Simulation summary

Within SevenNet-l3i5+D3(BJ) (machine-learned potential), trigonal ordered In0.75Al0.25As [P3m1] is found to have an arithmetic mean of the Voigt and Reuss shear moduli of 22.62 GPa, an isotropic Young's modulus in the Voigt–Reuss–Hill (VRH) scheme of 59.98 GPa, an elastic stiffness constant C11 of 89.88 GPa, an elastic stiffness constant C12 of 42.45 GPa, an elastic stiffness constant C13 of 38.55 GPa and an elastic stiffness constant C33 of 97.30 GPa. Within PET-OMAD-S (machine-learned potential), monoclinic C5 Hf1 Nb2 Ta2 [Cm] is found to have a formation energy per atom of -0.75 eV atom⁻¹. HfSi4C5 [I-4m2] was studied in DFT (PBEsol) (remark: without LO-TO splitting), where its maximum zone-center phonon frequency (no LO-TO splitting) equals 862 1/cm. orthorhombic Ge1 Si1 Ta1 Ti1 [Pmm2] (+1.6% equibiaxial strain in (010), other strain components zero) was studied in DFT (PBEsol), where its density of states within about 0.2 eV of the Fermi energy equals 0.524 states/eV per atom, its strain-induced change in total energy equals 7.535 meV/atom and its average in-plane stress (σ_xx + σ_yy)/2 (tensile > 0) equals 4.730 GPa. Within PET-OMAD-S (machine-learned potential), Hf5SiN8 [F-43m] is found to have a polycrystalline longitudinal sound velocity of 6.063 km/s, a S-wave velocity of the polycrystalline material of 3.251 km/s and a Debye temperature derived from elastic moduli of 469.6 K. Within r²SCAN+D3(BJ), orthorhombic Al4 As1 B4 N7 [Pmm2] is found to have a calculated lowest direct bandgap of 1.589 eV. Within GFN1-xTB (tight binding), cubic Nb [Fm-3m] is found to have a volume of 19.2 Å³/atom. In the lab, Nb (Im-3m) shows a volume of 17.98 Å³/atom (diffraction). Within r2SCAN meta-GGA, MgCo6Ge6 [P6/mmm] (+3.6% uniaxial strain along [11-20], other dimensions held) is found to have an average nearest-neighbor distance of 2.424 Å, a min. Mg–1NN distance of 2.566 Å and a longest Mg–X distance (X = first-shell neighbor) of 3.228 Å. Within r2SCAN meta-GGA, InAl2P2As [P3m1] is found to have a formation energy per atom of -0.57 eV atom⁻¹. Within PET-OMAD-S (machine-learned potential), tetragonal Hf2 Rh1 [I4/mcm] (-1% (100) biaxial strain) is found to have a volume of 18.7 Å³/atom. rhombohedral Bi1 Se2 Tl1 [R-3m] was studied in r2SCAN meta-GGA, where its lattice constant a equals 4.277 Å, its lattice parameter c equals 22.82 Å, its ρ_calc equals 7.871 g/cm^3 and its average nearest-neighbor distance equals 3.046 Å. In the lab, it shows a = 4.24, c = 22.33 Å (rhombohedral, hexagonal axes). Within HSE06 hybrid DFT, monoclinic Cr3 N8 Nb2 Zr3 [Pm] (using the Ti3Nb2Cr3N8 cell parameters) is found to have a calculated band-gap energy of 0.00 eV.